Ca2CO4 (Pnma): theory against experiment

Volume
- calculated, r²SCAN: 10.44 Å³/atom
- calculated, HSE: 10.49 Å³/atom
- experiment: 9.22 Å³/atom (diffraction)